CdPb3Se4 [Amm2, orthorhombic], at 1 GPa
functional: LDA
cell volume per atom: 25 Å³ per atom

C38H40Cl6N6O2S2 [P-1, triclinic]
functional: OFR2
computed E_gap: 0.7 eV

MnPd3Au4 [Immm]
functional: r²SCAN
cell volume per atom: 16 Å³ per atom

In2N [P63mc]
functional: r²SCAN
cell volume per atom: 17 Å³ per atom

CdSSe5Zn5 [P3m1, trigonal]
functional: CAM-B3LYP
computed Eg^dir: 4.877 eV

SiV5 [Cmmm, orthorhombic]
functional: PET-MAD-S 1.6 (machine-learned potential)
lowest zone-centre optic mode frequency (negative when imaginary): 158.4 cm⁻¹

Au4Nb [I4/m, tetragonal]
functional: PBEsol
D(E) averaged from about 0.2 eV below to about 0.2 eV above EF: 0.919 states/eV per atom
modulus of rigidity (Hill average): 31.85 GPa
E_VRH: 90.51 GPa
single-crystal elastic constant C11: 224.1 GPa
single-crystal elastic constant C12: 176.4 GPa
single-crystal elastic constant C13: 173.6 GPa

Al4Co2Cu [R-3m, rhombohedral]
functional: r²SCAN
E_form: -0.4 eV per atom

LaPd2GeSb [P4/nmm]
functional: HSE06
computed E_gap: 0.0 eV

Al3AsN2P2 [P3m1, trigonal]
functional: r²SCAN
E_form: -0.5 eV per atom

Sr2TaO4 [I4/mmm]
functional: MS2
D(E) averaged from about 0.2 eV below to about 0.2 eV above EF: 0.370 states/eV per atom

BaO12Sr3Ti4 [Amm2, orthorhombic]
functional: rigid-ion Morse (force field)
cell volume per atom: 12 Å³ per atom

GaMn2Nb [Fm-3m, cubic], on the lattice of MoMn2Ga
functional: PBEsol+DMFT
largest long-lived d-shell local moment in the paramagnetic state: 1.518 μB
maximum short-time (τ = 0) d-shell moment: 2.466 μB
quasiparticle mass enhancement: 2.944

AsC2SnTa4 [P-6m2, hexagonal]
functional: r²SCAN
mass per unit volume: 13.06 g/cm^3
average nearest-neighbor distance ⟨dNN⟩: 2.354 Å
lattice parameter a: 3.300 Å
length of lattice vector c: 12.69 Å
average distance from the Sn site to its 12 nearest neighbors: 3.134 Å

ordered Sn0.5Ge0.5S2 [P-42c, tetragonal]
functional: MACE-MPA-0 (machine-learned potential)
incompressibility: 23 GPa

MgTaAg6 [P4/mmm], on the lattice of MgTaPd6
functional: BLYP
D(E) averaged from about 0.2 eV below to about 0.2 eV above EF: 0.684 states/eV per atom

Cu3InS6 [Cmmm, orthorhombic]
functional: MS-B86bl
E_form: 0.1 eV per atom

chlorothiazide form I (C7H6ClN3O4S2)
functional: r²SCAN+D3(BJ)
remark: doubtful: the cell isn't fully relaxed
me*: 4.32 m0

Ir6TaTi [P-6m2, hexagonal]
functional: r²SCAN
mass per unit volume: 19.58 g/cm^3
average nearest-neighbor distance ⟨dNN⟩: 2.726 Å
lattice parameter a: 5.518 Å
length of lattice vector c: 4.445 Å
average distance from the Ti site to its 12 nearest neighbors: 2.750 Å

B2 FeRh [Pm-3m, cubic]
functional: LDA
computed E_gap: 0.0 eV

AlBiO3 [C2/m, monoclinic]
functional: HSE06
cell volume per atom: 12 Å³ per atom

MgBi2O6 [P42/mnm]
functional: r²SCAN
lattice parameter a: 4.846 Å
length of lattice vector c: 9.777 Å
mass per unit volume: 7.785 g/cm^3
average nearest-neighbor distance ⟨dNN⟩: 2.085 Å
shortest center-to-vertex distance in the O coordination polyhedron: 2.075 Å
longest O–neighbour distance in the first coordination sphere: 2.119 Å
experiment: a = 4.826, c = 9.719 Å (powder)

RbRuO3 [R-3m], on the lattice of KRuO3
functional: PBEsol+DMFT
largest long-lived d-shell local moment in the paramagnetic state: 0.261 μB
maximum short-time (τ = 0) d-shell moment: 1.613 μB
quasiparticle mass enhancement: 1.263

Pd5SbSc [P4/mmm, tetragonal]
functional: LAK
computed E_gap: 0.0 eV